According to r2SCAN meta-GGA, Ga2AlNAs2 (Cm) has an average volume per atom of 19 A^3/atom. At the DFT (PBEsol) level, Na2CaGeCl6 (R3) (at 1 GPa) shows an average volume per atom of 24 A^3/atom. According to DFT-LDA, CaHgBr2 (No. 166) has an average volume per atom of 32 A^3/atom. At the BEEF-vdW level, BaSrLa2Au4Sn4 (C2/m) shows an average volume per atom of 29 A^3/atom. According to DFT (PBEsol), Rb2NaInCl6 (Fm-3m) has an average volume per atom of 28 A^3/atom. According to r2SCAN meta-GGA, SrAl2P2 (No. 194) has an average volume per atom of 23 A^3/atom. At the Tersoff (force field) level, wurtzite gallium nitride shows an average volume per atom of 11 A^3/atom. As measured, it has a volume of 11.52 Å³/atom (diffraction). At the r2SCAN meta-GGA level, Sr3Fe2PbO9 (P-3m1) shows an average volume per atom of 12 A^3/atom. According to DFT (PBEsol), Co2SiGe3 (Pn-3m) has an average volume per atom of 14 A^3/atom. At the MACE-MPA-0 (machine-learned potential) level, D022 TiAl3 (I4/mmm) shows an average volume per atom of 16 A^3/atom. According to DFT (PBEsol), Sr2CaAu (No. 38) has an average volume per atom of 38 A^3/atom. According to DFT (PBEsol), VRh2Ga (No. 123) has an average volume per atom of 13 A^3/atom.